DFT results

Al$_{2}$AgF$_{7}$ in P$\bar{1}$, (10$\bar{1}$) surface / r²SCAN / surface energy: 0.53 J/m²
Ni$_{7}$CdAg$_{23}$BaF$_{48}$ in P$\bar{1}$ / r2SCAN+U / highest magnetic moment on any atom: 1.69 μ_B / magnetic polarization J: 0.07 T / ferromagnetic stabilization energy relative to the lowest competing magnetic order: -45.2 meV per magnetic atom
Cu2Nb8O21 in C2/m / HSE / calculated band gap: 2.11 eV [measured: band gap 1.65 eV (powder, UV-vis diffuse reflectance)]
Hf$_{15}$N$_{16}$ in Im$\bar{3}$m / r²SCAN / volume per atom: 11.8 Å3/atom